Crystal & Space group & Case & Functional & Remark & Result & lab value \\
\hline
ScPS4 & - & Sn substituting for Sc in a sheet, 1 in 6 & HSEsol & - & theoretical width of the largest electronic gap close to E$_F$ 1.321 eV; theoretical E$_{LUMO}$ − E$_{HOMO}$ 0.695 eV; total spin moment m$_s$ of the cell 1 μ_B; max. atomic spin moment m$_s$ 0.262 μ_B & - \\
YSc$_3$Al$_2$N$_6$ & P2/m & neutral vacant aluminum site (Va$_{\mathrm{Al}}$), 24-atom cell & AM05 & doubtful: the moment doesn't fit the electron count, so bands are partly filled on this k-mesh & theoretical width of the largest electronic gap close to E$_F$ 0.543 eV; theoretical E$_{LUMO}$ − E$_{HOMO}$ 0.000 eV & - \\
K3Na3Pt3SbTe5 & Cm & middle pair & HISS & - & theoretical width of the largest electronic gap close to E$_F$ 0.850 eV; theoretical E$_{LUMO}$ − E$_{HOMO}$ 0.850 eV; total spin moment m$_s$ of the cell 2 μ_B; max. atomic spin moment m$_s$ 0.289 μ_B & - \\
O1-NiO2 & P-3m1 & Ir substituting for Ni, 1 in 9 & HSE06+D3(BJ) & doubtful & theoretical width of the largest electronic gap close to E$_F$ 1.020 eV & - \\
orthorhombic CuGeO3 & Pmma & S substituting for O (3-fold site), 1 in 18 & HSE06+D3(BJ) & not the ground state & theoretical width of the largest electronic gap close to E$_F$ 2.759 eV; theoretical E$_{LUMO}$ − E$_{HOMO}$ 2.759 eV; total spin moment m$_s$ of the cell 6 μ_B; max. atomic spin moment m$_s$ 0.780 μ_B & undoped CuGeO3 (Pmma): optical gap 3.5 eV (roughly, at an unstated temperature, from the absorption edge) \\
InPbClI$_2$ & - & free-standing 2D crystal & HSE06 hybrid DFT & - & theoretical width of the largest electronic gap close to E$_F$ 2.845 eV; theoretical E$_{LUMO}$ − E$_{HOMO}$ 2.845 eV & - \\
LiLa2SbO6 & P21/c & neutral Li vacancy, 40-atom cell & HSE06 hybrid DFT & - & theoretical width of the largest electronic gap close to E$_F$ 5.655 eV; theoretical E$_{LUMO}$ − E$_{HOMO}$ 0.112 eV; total spin moment m$_s$ of the cell 1 μ_B; max. atomic spin moment m$_s$ 0.207 μ_B & - \\
InSbF$_6$ & C2/m & - & DFT (PBEsol) & - & theoretical width of the largest electronic gap close to E$_F$ 2.831 eV; theoretical E$_{LUMO}$ − E$_{HOMO}$ 2.831 eV & - \\
BaVAsO$_6$ & P312 & neutral interstitial lithium (Li$_{\mathrm{i}}$), 27-atom cell & DFT-LDA & doubtful: the moment doesn't fit the electron count, so bands are partly filled on this k-mesh & theoretical width of the largest electronic gap close to E$_F$ 1.528 eV; theoretical E$_{LUMO}$ − E$_{HOMO}$ 0.000 eV & - \\
MgZnSn2As4 & I-4 & Pb substituting for Sn (site 1 of 2), 1 in 10 & HSE06 hybrid DFT & - & theoretical width of the largest electronic gap close to E$_F$ 0.972 eV; theoretical E$_{LUMO}$ − E$_{HOMO}$ 0.972 eV & - \\
Zn$_3$STe$_2$ & P6$_3$mc & phosphorus replacing sulfur (P$_{\mathrm{S}}$), 1 in 8 & r2SCAN meta-GGA & - & theoretical width of the largest electronic gap close to E$_F$ 0.904 eV; theoretical E$_{LUMO}$ − E$_{HOMO}$ 0.000 eV & - \\
Mg$_2$CdZn$_2$O$_5$ & R-3m & neutral cadmium-on-magnesium antisite (Cd$_{\mathrm{Mg}}$), 40-atom cell & HSE06 hybrid DFT & - & theoretical width of the largest electronic gap close to E$_F$ 2.689 eV; theoretical E$_{LUMO}$ − E$_{HOMO}$ 2.689 eV & - \\